Computed values

[PBEsol] magnesium nickel oxide (MgNi3O4) (space group R-3m), +1.2% biaxial strain in the (11-20) plane (remark: doubtful): calculated electronic band gap = 0.69 eV
[PBEsol0] magnesium mercury selenide (Mg2Hg3Se5) (space group Imm2): calculated electronic band gap = 1.70 eV
[GW (G0W0@PBE)] zinc-blende CdSe (space group F-43m): calculated electronic band gap = 1.27 eV [lab value: band gap = 1.7 eV (sphalerite, 300 K, direct)]
[LDA] Re2MoO9 (space group Cmmm): calculated electronic band gap = 0.00 eV
[PBEsol] SbFeS3 (space group R3c): calculated electronic band gap = 0.00 eV
[HSE06@PBE] SnSi2O6 (space group C222): calculated electronic band gap = 5.28 eV
[LAK] manganese silicide (Mn3Si) (space group Pm-3m), on the lattice of Ni3Si: calculated electronic band gap = 0.00 eV [lab value: unstrained Mn3Si (Fm-3m): band gap = 0 eV (a metal, no gap)]
[PBEsol] wurtzite ZnTe (space group P63mc): calculated electronic band gap = 1.26 eV [lab value: ZnTe (P63mc): band gap = 2.3 eV (nanostructure, micro-photoluminescence of single nanowires at room temperature)]
[HSE06] GeSi3 (space group P3m1), +2% biaxial strain in the (10-10) plane: calculated electronic band gap = 0.78 eV
[revTPSS] In4YB3N8 (space group P3m1) (remark: doubtful: the gap is so narrow that the bands may be crossed or inverted): calculated electronic band gap = 0.02 eV
[PBE] NaBiZr2O6 (space group P4mm): calculated electronic band gap = 2.78 eV
[PBEsol] Al2PAs (space group P3m1): calculated electronic band gap = 1.50 eV
[PBEsol0] cubic TiPbO3 (space group Pm-3m), started as Pmmm: calculated electronic band gap = 3.38 eV
[LDA] hafnium platinum sulfide (HfPtS4) (space group P2/m), +2% uniaxial strain along [100]: calculated electronic band gap = 0.56 eV
[HSE06] ScGe2SbS5, sheet, +1% biaxial strain in its plane: calculated electronic band gap = 1.18 eV
[LDA+U] H2MgO2 (space group C2/m), on the lattice of H2MnO2: calculated electronic band gap = 3.65 eV
[PBE+D3] demicheleite-(Cl) (BiSCl) (space group Pnma), +3% uniaxial strain along [010], other dimensions held: calculated electronic band gap = 1.69 eV [lab value: unstrained BiSCl (SbSI type, Pnma): band gap = 1.89 eV]
[TPSS] magnesium cadmium zinc selenide (MgCd2Zn2Se5) (space group C2/m): calculated electronic band gap = 0.00 eV
[PBEsol] beta-Cu2P2O7 (space group C2/m), +1% biaxial strain in the (100) plane, other dimensions held (remark: not the ground state): calculated electronic band gap = 0.00 eV
[PBEsol] GeTiO4 (space group F-43m): calculated electronic band gap = 4.38 eV
[HSE06] SnSi5Ge6 (space group Pm): calculated electronic band gap = 0.91 eV
[PBEsol] strontium hafnium tin oxide (Sr2HfSnO6) (space group I4/m), on the lattice of Sr2SnRuO6: calculated electronic band gap = 4.80 eV
[optB88-vdW] tungsten molybdenum telluride (WMoTe4) (space group P-6m2), -2.25% biaxial strain in the (0001) plane, other dimensions held: calculated electronic band gap = 0.70 eV
[r²SCAN+D3(BJ)] titanium platinum selenide (TiPtSe4) (space group P2/m), at 4 GPa: calculated electronic band gap = 0.00 eV
[TPSS] Pb2ZrSnO6 (space group Amm2): calculated electronic band gap = 2.36 eV
[HSE06@PBE] MgBrI (space group P3m1), -1.6% uniaxial strain along [11-20]: calculated electronic band gap = 4.11 eV
[PBEsol] MgZnSSe (space group P3m1), at 3 GPa: calculated electronic band gap = 2.02 eV
[PBE] orthorhombic ZnGeN2 (space group Pna21), +1.2% biaxial strain in the (001) plane: calculated electronic band gap = 1.62 eV [lab value: unstrained ZnGeN2 (orthorhombic, Pna21): band gap = 3.3 eV (direct)]
[HSE06@PBE] 2H-WTe2: calculated electronic band gap = 1.16 eV [lab value: WTe2 (1T' monolayer, Pmn21): band gap = 0.06 eV (monolayer, film, doped, ARPES)]
[HSE06] cubic TiSrO3: calculated electronic band gap = 3.33 eV [lab value: band gap = 3.2 eV (powder, photoelectrochemical photocurrent spectrum)]
[GW (G0W0@PBE)] LaTiBiO6 (space group P312): calculated electronic band gap = 2.85 eV
[TPSS] Ni4GeSi3 (space group R3), -1.2% biaxial strain in the (0001) plane: calculated electronic band gap = 0.00 eV